With r²SCANh, we obtain for cubic NiO (geometry optimized at the r²SCAN+U level) a computed energy band gap of 4.0 eV. When NiO (Fm-3m) is measured, the band gap is 4.0 eV (NaCl type).

Calculations on rock-salt CaO (Fm-3m) with PBE+D3 yield a unit-cell parameter a of 4.783 angstrom. When it is measured, a = 4.817 Å (powder X-ray diffraction).

Calculations on β-MnB with PBEsol yield a spin magnetic moment of Mn of 1.69 μ_B.

Calculations on rock-salt AgBr (Fm-3m) with BLYP yield an optical permittivity ε_opt of 5.58. In the lab, it shows an electronic permittivity of 4.68.

With r²SCAN+D3, we obtain for LiYF₄ (I4₁/a) a frequency of the highest optical mode at Γ with LO–TO splitting of 597 cm-1.

With vdW-DF-cx, we obtain for Tl3CuNb2Se12 (P21/c) a formation energy per atom of -0.4 eV atom⁻¹.

With r²SCAN0, we obtain for α-GeTe an atomic volume of 28 Å³ per atom. Experiment gives GeTe (Fm-3m) a volume of 27.27 Å³/atom (diffraction).

Calculations on Ca₃Al₂Si₃O₁₂ garnet with r²SCAN yield a rigidity modulus μ of the isotropic aggregate of 109 GPa, a tensile modulus (isotropic) of 269 GPa, a ν (polycrystalline) of 0.238, a c11 of 325 GPa, a c12 of 93.6 GPa and a c13 of 93.6 GPa. When it is measured, the shear modulus is 108.9 GPa (cubic garnet, single crystal, Brillouin spectroscopy), the Poisson's ratio is 0.234 (295 K, Voigt-Reuss-Hill average of measured elastic constants), the C11 is 322 GPa (295 K, Brillouin scattering) and the C12 is 91.2 GPa (grossular, garnet, single crystal, 298 K, 99 mol% grossular).

Calculations on K₃Cr₂P₃S₁₂ (P2₁/c) with r²SCAN+D4 (remark: in its own antiferromagnetic order) yield a net magnetization of 0.0 Bohr magnetons per atom.

With HSE06, we obtain for YCd₄O(BO₃)₃ (Cm) (based on the r2SCAN crystal structure) a computed energy band gap of 3.7 eV.

Calculations on CeSi (Pnma) with PBE+D3 yield a spin magnetic moment of Ce of 0.53 μ_B.

With BLYP, we obtain for Cs₂AgInCl₆ double perovskite a formation energy per atom of -1.4 eV atom⁻¹.

Calculations on Cs₂HgCl₄ (Pnma) with HSE06 yield a computed energy band gap of 4.4 eV.

With HSEsol, we obtain for spinel FeCr2S4 (Fd-3m) a computed energy band gap of 1.6 eV.

Calculations on Co3O4 (Fd-3m) with HSEsol (remark: the highest polar mode's) yield an ω_TO(Γ) of 705 cm-1.

Calculations on KGaSnSe₄ (I222) with RPBE yield a formation energy per atom of -0.7 eV atom⁻¹.

Calculations on CdSb (Pbca) (r2SCAN+rVV10 optimized structure) with DD-RSH-CAM yield a computed smallest direct band-gap energy E_g,dir of 0.76 eV.

With HSE06, we obtain for B1 HoN an atomic volume of 14 Å³ per atom. Measurements on it find a volume of 14.47 Å³/atom (diffraction).

Calculations on Co2FeGa (Fm-3m) with optB88-vdW yield a net magnetization of 1.3 Bohr magnetons per atom. In the lab, it shows a saturation moment per atom of 1.29 μB.

With OFR2, we obtain for rock salt ZrC a B_0 of 231 GPa. As measured, ZrC (Fm-3m) has a bulk modulus of 209 GPa (ultrasonic).

Calculations on NdTe2 (P4/nmm) with vdW-DF2 yield an atomic volume of 34 Å³ per atom. As measured, it has a volume of 29.30 Å³/atom (diffraction).

Calculations on LiNiPO4 (Pnma) with PBEsol, harmonic, on the crystal relaxed again in that yield a frequency of the highest optical mode at Γ with LO–TO splitting of 1121 cm-1.

Calculations on demicheleite-(Cl) (BiSCl) (r2SCAN+rVV10 optimized structure) with HSE06 with spin-orbit coupling yield a computed smallest direct band-gap energy E_g,dir of 1.97 eV. When BiSCl (Pnma) is measured, the band gap is 1.89 eV (SbSI type).

With vdW-DF2, we obtain for Eu₃S₄ (I4̄3d) a formation energy per atom of -2.1 eV atom⁻¹.

Calculations on Pd(IO₃)₂ (Pbca) with revTPSS yield a computed smallest direct band-gap energy E_g,dir of 1.33 eV.

With LDA, we obtain for cubic CsSnCl₃ (Pm3̄m) a unit-cell parameter a of 5.417 angstrom. In the lab, it shows a = 5.504 Å (diffraction).

With HSE06, we obtain for double perovskite Ca₂AlNbO₆ a unit-cell parameter a of 5.353 angstrom, a cell parameter along the b axis of 5.417 angstrom, a lattice constant c of 9.287 angstrom and a unit cell parameter beta of 125.09 degrees. As measured, it has a = 5.377, b = 5.416 Å (295 K, neutron powder diffraction, on the paper's own axes).

With BLYP, we obtain for Ti₂GaN (P6₃/mmc) an atomic volume of 14 Å³ per atom.

With PBE+D3, we obtain for delafossite CuInO₂ (remark: the highest polar mode's) an ω_TO(Γ) of 600 cm-1.

Calculations on α-TiPd with BLYP yield a formation energy per atom of -0.5 eV atom⁻¹.

Calculations on Ti₂AlN (P6₃/mmc) with r²SCAN+D4 yield a unit-cell parameter a of 2.969 angstrom and a lattice constant c of 13.582 angstrom. Measurements on it find a = 2.989, c = 13.614 Å (H phase, 298 K).

Calculations on TeCl₄ (C2/c) with vdW-DF3-opt2 yield a computed energy band gap of 2.9 eV.